| Formula | Space group | Case | Method | Remark | Result | observed |
|---|---|---|---|---|---|---|
| rock-salt sodium iodide | - | - | r2SCAN meta-GGA | doubtful: differences from other cells or methods may come from unequal k-meshes, smearings or other settings; without LO-TO splitting | highest-frequency Γ mode without LO–TO splitting 117 cm-1 | NaI (Fm-3m): highest zone-centre phonon 115 cm⁻¹ (film, far-infrared transmission) |
| monoclinic tungsten(VI) oxide | P21/c | under biaxial strain of +1% in the (001) plane | DFT (PBEsol) | - | E(ε) − E(0) 0.688 meV per atom; average in-plane stress (tensile positive) 1.104 GPa | - |
| InGaAlSb3 | P3m1 | - | DFT (PBE) | - | K0 42 GPa | - |
| K2NiF4-type Sr2MnO4 | - | under biaxial strain of +1.6% in the (001) plane | CHGNet 0.3.0 (machine-learned potential) | - | E(ε) − E(0) 2.510 meV per atom; average in-plane stress (tensile positive) 1.919 GPa | - |
| PtNiGeSi | Pmc21 | - | DFT (PBEsol) | - | DOS within ~0.2 eV of EF 0.255 states/eV per atom | - |
| HfW4C5 | R-3m | - | DFT (PBEsol) | - | calculated bandgap 0.0 eV | - |
| yttrium tantalate | P21 | [001]–[010] shear strain: +3.38% | DFT (PBE) | - | me* 1.61 m_0 | - |
| Li4Co3OF8 | Cm | under biaxial strain of -1% in the (100) plane | DFT (PBEsol) | - | calculated bandgap 0.1 eV | - |